Simulation summary

SevenNet-l3i5 (machine-learned potential) gives monoclinic ScAlO3 [Cm] a bulk elastic modulus of 158 GPa. In experiments on ScAlO3 (Pnma), the bulk modulus is 218 GPa (isothermal equation of state from diffraction to 5.2 GPa).